cubic double perovskite Cs2InSbBr6; DFT (r2SCAN); volume: 39.7 Å³ per atom
ordered PbS0.8Se0.2 (C2/m), under biaxial strain of -1.5% in the (001) plane; SevenNet-l3i5 (machine-learned potential); elastic strain energy: 3.474 meV per atom; mean in-plane stress (negative in compression): -1.357 GPa
TiO2 (P42/nmc), on the lattice of HfO2; DFT-PBEsol; theoretical minimum direct energy gap: 2.063 eV; vs lab value: unstrained TiO2 (anatase, I41/amd): smallest direct gap = 3.5 eV
hexagonal VB2, under biaxial strain of -3% in the (0001) plane; DFT (LDA); theoretical energy band gap: 0.00 eV; vs lab value: unstrained VB2 (P6/mmm): band gap = 0 eV (a metal, no gap)
theta-Al2O3 (C2/m), uniaxially strained by -1% along [001]; rigid-ion Morse (force field); elastic strain energy: 0.692 meV per atom; σ (uniaxial, tension positive): -2.404 GPa
HgCdSeTe (R3m); WC; theoretical energy band gap: 0.00 eV
CrFeBr6, atomically thin sheet, ε_biax = -0.8% in plane; DFT-PBEsol (remark: not the ground state); electron affinity χ: 6.12 eV
YScIn4N6 (Cm); DFT-PBEsol; E_form: -0.58 eV per atom
CdSiSb2 (R3m); rev-vdW-DF2; volume: 31.5 Å³ per atom
Lu2CrFeO6 (P21/c); DFT (r2SCAN); largest on-site spin moment: 4.080 Bohr magnetons
CrZrHfN3 (I4mm), at the lattice parameters of CrTiHfN3; WC; theoretical energy band gap: 0.00 eV
YFe4Al8 (I4/mmm), under biaxial strain of -0.8% in the (001) plane; DFT-PBEsol; lattice strain perpendicular to the (001) planes: 0.328 %
Pb2HfRuO6 (I4/m); DFT-PBEsol; D_calc: 10.20 g/cc; mean distance to the closest neighbouring atom: 2.117 Å; lattice constant a: 5.644 Å; c: 8.071 Å; average of the 12 shortest interatomic distances from the Pb site: 2.838 Å
Ru2RhPt (P3m1), -1.2% uniaxial strain along [1-100]; DFT-PBEsol; mean transverse normal strain: 0.341 %
Nb2ZrPdSi4 (Pm); DFT-PBEsol; theoretical energy band gap: 0.00 eV
In3PAs2 (I-4m2); GFN1-xTB (tight binding); shear modulus (VRH average): 16.21 GPa; VRH-averaged elastic modulus E: 44.43 GPa; C11: 82.72 GPa; C12: 39.10 GPa; C13: 49.77 GPa; C33: 72.85 GPa
SiGe2N4 (R3m); WC; E_form: -0.55 eV per atom
Ti2Ru4RhAl3 (P4mm), under biaxial strain of -1.5% in the (110) plane; SCAN; theoretical energy band gap: 0.00 eV
ordered Sc0.625Al0.375N (R-3m), uniaxially strained by -4.5% along [1-100]; DFT-PBEsol; volume: 9.8 Å³ per atom
AlNO4 (P3121); DFT-PBEsol; total (electronic + ionic) dielectric constant: 7.9
VMo3C2 (Pc); PET-OMAD-S (machine-learned potential); volume: 11.8 Å³ per atom
Sc3PbC (Pm-3m); DFT-PBEsol; average DOS within approximately ±0.2 eV of the Fermi level: 0.499 states/eV per atom
HfPtS2Se2 (P2/m); r²SCAN+D3(BJ)-ATM; hole effective mass (harmonic mean over directions): 0.605 m_e
RbBr (Pm-3m), +2% biaxial strain in the (001) plane; optB88-vdW; elastic strain energy: 3.878 meV per atom; mean in-plane stress (negative in compression): 0.850 GPa
ordered In0.5Ga0.5N (R3m), uniaxially strained by +1% along [0001]; GFN1-xTB (tight binding); volume: 15.0 Å³ per atom
Cd2MnSiO6 (Fm-3m); MACE-MPA-0 (machine-learned potential) (remark: not the ground state); polycrystalline longitudinal elastic wave velocity vl: 6.321 km s⁻¹; transverse sound velocity vt of the polycrystalline aggregate: 3.260 km s⁻¹; Debye temperature from elastic wave velocities: 501.0 K
CoNi2As3 (Cmc21); DFT-PBE; largest on-site spin moment: 0.000 Bohr magnetons
Cr6PGe5 (R32); DFT-PBEsol; E_form: -0.06 eV per atom
Ni2OSI2 (Pmm2); rev-vdW-DF2; volume: 21.1 Å³ per atom
ordered Ga0.125Al0.875P (R3m), under biaxial strain of -1% in the (11-20) plane; DFT-PBEsol; volume: 20.2 Å³ per atom
phenacite-type Ge3N4; revPBE; volume: 13.2 Å³ per atom
CaIn2Si2 (P4mm), under biaxial strain of -1% in the (001) plane; rSCAN; theoretical energy band gap: 0.00 eV